Crystal & Symmetry & Case & experiment & Method & Result \\
\hline
monoclinic ordered K$_3$Ta$_{0.5}$Nb$_{0.5}$Se$_8$ & C2 & +2% biaxial strain in the (001) plane & - & GGA-PBE & a-axis length 13.69 angstrom; lattice parameter b 8.765 angstrom; c-axis lattice parameter 13.13 angstrom; ρ 3.802 g/cm³; ⟨d$_{NN}$⟩ 2.651 angstrom; shortest bond length from Nb to its first coordination sphere 2.667 angstrom \\
tetragonal YGaN$_2$ & P$\bar{4}$m2 & +0.75% uniaxial strain along [001] & - & GGA-PBE & a-axis length 3.490 angstrom; c-axis lattice parameter 4.919 angstrom; ρ 5.174 g/cm³; ⟨d$_{NN}$⟩ 2.092 angstrom; shortest bond length from Ga to its first coordination sphere 2.045 angstrom; longest center-to-vertex distance in the Ga coordination polyhedron 2.045 angstrom \\
orthorhombic Na$_2$PtO$_2$ & Immm & +1.5% uniaxial strain along [001] & Na2PtO2 (Immm): a = 3.119, b = 4.585, c = 9.588 Å (diffraction, on the paper's own axes) & GGA-PBE & a-axis length 3.165 angstrom; lattice parameter b 4.627 angstrom; c-axis lattice parameter 9.727 angstrom; ρ 6.366 g/cm³; ⟨d$_{NN}$⟩ 2.180 angstrom; shortest bond length from O to its first coordination sphere 2.071 angstrom \\
orthorhombic lead metastannate & Amm2 & -1% uniaxial strain along [001] & unstrained PbSnO3 (phase not stated): density = 8.1 g/cm³ & GGA-PBE & a-axis length 4.129 angstrom; lattice parameter b 5.865 angstrom; c-axis lattice parameter 5.851 angstrom; ρ 8.765 g/cm³; ⟨d$_{NN}$⟩ 2.119 angstrom; shortest bond length from Sn to its first coordination sphere 2.037 angstrom \\
monoclinic LiAgTaNbO$_6$ & C2 & - & - & GGA-PBE & a-axis length 5.159 angstrom; lattice parameter b 9.798 angstrom; c-axis lattice parameter 5.373 angstrom; ρ 5.976 g/cm³; ⟨d$_{NN}$⟩ 2.012 angstrom; angle β between the conventional lattice vectors a and c 97.34 ° \\
trigonal Al$_5$GaP$_6$ & P31m & - & - & GGA-PBE & a-axis length 6.732 angstrom; c-axis lattice parameter 6.386 angstrom; ρ 2.587 g/cm³; ⟨d$_{NN}$⟩ 2.382 angstrom; shortest bond length from P to its first coordination sphere 2.380 angstrom; longest center-to-vertex distance in the P coordination polyhedron 2.395 angstrom \\
B2 nickel monoaluminide & Pm$\bar{3}$m & +1% uniaxial strain along [111] & unstrained NiAl (B2, Pm-3m): a = 2.882 Å, density = 5.98 g/cm³ & GGA-PBEsol & a-axis length 2.868 angstrom; ρ 6.029 g/cm³; ⟨d$_{NN}$⟩ 2.477 angstrom; shortest bond length from Ni to its first coordination sphere 2.477 angstrom; longest center-to-vertex distance in the Ni coordination polyhedron 2.504 angstrom; mean ε$_{trans}$ -0.201 % \\
monoclinic MnTe$_2$O$_6$ & P2$_1$/c & - & - & PBE+U & a-axis length 5.314 angstrom; lattice parameter b 7.002 angstrom; c-axis lattice parameter 9.081 angstrom; angle β between the conventional lattice vectors a and c 124.6 ° \\
cubic tin disulfide & Fd$\bar{3}$m & +1.6% uniaxial strain along [111] & unstrained SnS2 (α): density = 4.5 g/cm³ & GGA-PBEsol & a-axis length 10.39 angstrom; ρ 4.328 g/cm³; ⟨d$_{NN}$⟩ 2.574 angstrom; shortest bond length from Sn to its first coordination sphere 2.569 angstrom; longest center-to-vertex distance in the Sn coordination polyhedron 2.584 angstrom; mean ε$_{trans}$ -0.255 % \\
La2TiCoO6 & Fm-3m & - & - & r²SCAN & a-axis length 7.823 angstrom; ρ 6.668 g/cm³; ⟨d$_{NN}$⟩ 2.100 angstrom; shortest bond length from Co to its first coordination sphere 1.985 angstrom; longest center-to-vertex distance in the Co coordination polyhedron 1.985 angstrom \\
tetragonal Sr$_2$CeWS$_6$ & P4/mmm & at 4 GPa & - & GGA-PBEsol & a-axis length 4.872 angstrom; c-axis lattice parameter 9.789 angstrom; ρ 4.942 g/cm³; ⟨d$_{NN}$⟩ 2.608 angstrom; shortest bond length from W to its first coordination sphere 2.337 angstrom; longest center-to-vertex distance in the W coordination polyhedron 2.436 angstrom \\
orthorhombic MgSnO$_2$ & Imma & - & - & r2SCAN+D3(BJ) & a-axis length 5.461 angstrom; lattice parameter b 5.524 angstrom; c-axis lattice parameter 8.635 angstrom; ρ 4.462 g/cm³; ⟨d$_{NN}$⟩ 2.040 angstrom \\